MnVN2Br2 (P-6m2)
functional: rev-vdW-DF2
mean atomic volume: 17.2 Å^3/atom

luzonite-type In₀.₇₅Ga₀.₂₅As (P4̄3m)
functional: LAK
computed electronic band gap: 0.87 eV
experimental value: In0.75Ga0.25As (alloy, F-43m): band gap 0.57 eV (13 K, photoluminescence)

wurtzite BAs
functional: HSE06@PBE
computed direct band gap: 3.003 eV
experimental value: BAs (F-43m): smallest direct gap 4.12 eV (298 K, ellipsometry)

Sc3BTl (Pm-3m)
functional: PBE
remark: doubtful: differences from other cells or methods may come from unequal k-meshes, smearings or other settings
bulk elastic modulus: 77 GPa

Zn4Te3S (Cm)
functional: PBEsol
directionally averaged hole effective mass (harmonic mean): 0.229 m0

Pb2ZrTiO6 (Pmm2)
functional: revPBE
remark: doubtful
directionally averaged hole effective mass (harmonic mean): 0.545 m0

Sr₂TiVTe₆ (P3̄m1)
functional: PBEsol
formation enthalpy: -0.81 eV atom⁻¹

aktashite (Cu₆Hg₃As₄S₁₂), [0001] axis strained uniaxially by +1%
functional: revPBE+D3(BJ)
directionally averaged hole effective mass (harmonic mean): 0.300 m0
uniaxial stress (tension positive): 0.732 GPa

Lu₄Ti₃O₁₂ (R3̄)
functional: SevenNet-l3i5 (machine-learned potential)
lowest q = 0 optical phonon frequency ν_opt (minus sign if imaginary): 56.82 cm-1

GeSi5 (Pmma), at 4.5 GPa
functional: PBE
computed direct band gap: 0.628 eV

AgO (P4₂/mmc), -1.6% (001) biaxial strain
functional: PBEsol
lowest q = 0 optical phonon frequency ν_opt (minus sign if imaginary): 115.5 cm-1

CdS (P-6m2)
functional: SevenNet-0 (machine-learned potential)
remark: doubtful: it includes the strain energy of another functional's geometry
formation enthalpy: -0.37 eV atom⁻¹
experimental value: CdS (P63mc): formation enthalpy -144 kJ/mol (298 K)

ordered BeI₁.₂₅Br₀.₇₅ (P1)
functional: r2SCAN+D3(BJ)
computed electronic band gap: 4.74 eV

PbMgCdSn2S5 (I4mm)
functional: PBE
formation enthalpy: -0.62 eV atom⁻¹

ordered Cd₀.₅Mg₀.₂₅Zn₀.₂₅S (P222₁)
functional: PBEsol
directionally averaged hole effective mass (harmonic mean): 0.411 m0

Er₃Ni₂O₇ (Cmcm)
functional: PBE+U
cell parameter a: 19.29 Å
unit-cell parameter b: 5.504 Å
c-axis lattice parameter: 5.235 Å